With PET-OMat-S (machine-learned potential), we obtain for NiCN2 [P-6m2] (at a pressure of 8 GPa) an average volume per atom of 9.3 Å3/atom. As measured, NiCN2 (P63/mmc) at ambient pressure has a volume of 9.98 Å³/atom (293 K, diffraction). Calculations on La4Te3SeS3 [C2] with GGA-PBEsol yield an average volume per atom of 31.7 Å3/atom. With r2SCAN+SOC, we obtain for Au2Pd2SnSb [R3m] an average volume per atom of 20.9 Å3/atom. With HSE, we obtain for Ca2O2Cl3 [C2/m] ([100] axis strained uniaxially by -3%) an average volume per atom of 22.8 Å3/atom. With HSE03, we obtain for NiAs-type TiS an average volume per atom of 14.5 Å3/atom. Experiment gives TiS (P63/mmc) a volume of 15.18 Å³/atom (diffraction). Calculations on Ba3Hf3Sb2P4 [P-1] with HSE yield an average volume per atom of 27.0 Å3/atom. Calculations on Ca2As [I4/mmm] with PET-OMat-S (machine-learned potential) yield an average volume per atom of 27.6 Å3/atom. Calculations on Mg2Y2AgAu3 [I4mm] with HSE yield an average volume per atom of 20.8 Å3/atom. With r²SCAN, we obtain for CsAuHgTe2 [Cmme] an average volume per atom of 38.0 Å3/atom. With HSE, we obtain for TlAgCd2F4Cl2 [I4mm] (at a pressure of 1 GPa) (remark: doubtful: it relaxed to a cell whose proportions differ from the given one's by over 8%) an average volume per atom of 20.8 Å3/atom. With HSE, we obtain for Mg2NiO3 [Immm] ([100] axis strained uniaxially by -1.5%) an average volume per atom of 9.1 Å3/atom. Calculations on HfS3 [P21/m] ([010] axis strained uniaxially by -1.5%) with optB88-vdW yield an average volume per atom of 20.5 Å3/atom.